dimagnesium silicide (space group Fm-3m, no. 225) (biaxial ε∥ = -2.4%, (001) plane) was studied in PBEsol, where its θD from elastic constants equals 590.1 K. In experiments on unstrained Mg2Si (Fm-3m), the Debye temperature is 578 K (from elastic constants, from measured elastic constants).
Within PBEsol, CaZn2O3 (space group I4/mmm, no. 139) is found to have a conduction-band effective mass of 0.21 m0.